Computed values

Lu2YAlO6 [I4/m]
functional: SevenNet-0 (machine-learned potential)
lowest optical phonon at the zone centre (negative if imaginary): -268.7 cm⁻¹

Pt₄GeV [P6̄m2], +2.4% biaxial strain in the (0001) plane, other dimensions held
functional: AM05
magnetic moment: 0.20 μB per atom

GaAlAs₂ [P4̄m2]
functional: PBE+SOC
calculated smallest direct gap: 1.065 eV

L10 CuAu
functional: GGA-PBE
density: 14.42 g/cm³
mean distance to the nearest neighbour: 2.739 Å
lattice constant a: 2.836 Å
lattice constant c: 3.730 Å
mean distance from the Au site to its 12 nearest neighbours: 2.771 Å
measured: a = 2.8, c = 3.67 Å (diffraction); CuAu (tetra-auricupride, P4/mmm): density 15.03 g/cm³

LiFeWO4 [P4322]
functional: PBE+U
calculated gap between filled and empty bands at the mesh's k-points, which can be wider than the band gap (0 if under 0.1 eV): 1.98 eV

PdPb₂ [I4/mcm]
functional: GGA-PBEsol
volume: 22.8 Å³ per atom
measured: volume 22.95 Å³/atom (diffraction)

GaAlN₂ [P3m1]
functional: GGA-PBEsol
static dielectric constant: 9.4

Rb₄HCl₃ [P4/mmm]
functional: PET-MAD-S 1.6 (machine-learned potential)
remark: without LO-TO splitting
highest zone-center phonon: 551 cm⁻¹